First-principles data

| compound | symmetry | functional | atomic volume [Å³ per atom] | lab value |
|---|---|---|---|---|
| Ni2SnTi | Fm-3m, cubic | HSE06+D3 | 13.2 | volume = 14.11 Å³/atom (diffraction) |
| rutile F2Zn | P4_2/mnm, tetragonal | HSE06+D3 | 11.6 | volume = 11.56 Å³/atom (293 K, diffraction) |
| Ru2TiGe | Fm-3m | RPBE | 14.3 | - |
| cubic H2Ti | - | DFT-r2SCAN | 7.1 | volume = 7.25 Å³/atom (diffraction) |
| rhombohedral Sb2Te3 | R-3m | DFT-PBE | 34.4 | volume = 31.97 Å³/atom (302 K, diffraction) |
| ceria (CeO2) | Fm-3m | MACE-MPA-0 (a learned potential that was trained on PBE), at its own relaxed structure and not DFT's | 13.6 | volume = 13.19 Å³/atom (295 K, diffraction) |
| MoNa2O4 | Fd-3m, cubic | vdW-DF2 | 14.0 | volume = 13.50 Å³/atom (298 K, diffraction) |
| cubic Mg2Sn | - | r2SCAN+D3 | 25.2 | volume = 25.73 Å³/atom (diffraction) |
| PtHg | P4/mmm | DFT-PBEsol | 17.2 | volume = 16.88 Å³/atom (diffraction) |
| CuLaOS | P4/nmm, tetragonal | DFT-PBEsol | 16.2 | volume = 17.00 Å³/atom (diffraction) |
| Nb2S11Tl4 | P-1, triclinic | DFT-PBE | 28.4 | volume = 25.44 Å³/atom (diffraction) |
| α-Zn3P2 | P42/nmc | DFT-r2SCAN | 18.3 | volume = 18.59 Å³/atom (diffraction) |
| F4MgSr | P2_1, monoclinic | DFT-r2SCAN | 13.2 | volume = 13.31 Å³/atom (298 K, diffraction) |
| KS4SiYb | P2_1, monoclinic | revTPSS | 25.0 | volume = 24.10 Å³/atom (298 K, diffraction) |
| scheelite-type BaMoO4 | - | DFT-r2SCAN | 16.8 | volume = 16.67 Å³/atom (298 K, diffraction) |
| BaMnF4 | Cmc21 | PBE+U | 16.8 | volume = 16.13 Å³/atom (296 K, diffraction) |
| InKSe2 | C2/c, monoclinic | revPBE | 35.5 | volume = 31.17 Å³/atom (diffraction) |
| Li2ZnSnSe4 | Pc | BEEF-vdW | 25.9 | volume = 24.45 Å³/atom (296 K, diffraction) |
| fluorite-type CoSi2 | - | DFT (LDA) | 12.2 | volume = 12.87 Å³/atom (diffraction) |
| Rh3Ti | Pm-3m, cubic | revPBE+D3 | 13.6 | volume = 13.96 Å³/atom (diffraction) |
| Cl3Zr | P6_3/mcm, hexagonal | DFT-PBEsol | 29.4 | Cl3Zr (C2/m): volume = 40.84 Å³/atom (diffraction) |
| LiH | Fm-3m | rev-vdW-DF2 | 8.0 | volume = 8.45 Å³/atom (diffraction) |
| NdO3Sc | Pnma, orthorhombic | DFT-r2SCAN | 13.0 | volume = 12.91 Å³/atom (diffraction) |
| fcc Ag | - | SCAN | 17.0 | volume = 16.87 Å³/atom (diffraction) |